Simulation summary

[HSE06] Nb2O5 (space group C2): calculated minimum direct band gap = 3.89 eV, calculated SOC-corrected band gap = 3.28 eV [measured: Nb2O5 (orthorhombic T-phase, Pbam): band gap 3.42 eV (powder, UV-vis spectroscopy); Nb2O5 (phase not stated): band gap 3.48 eV]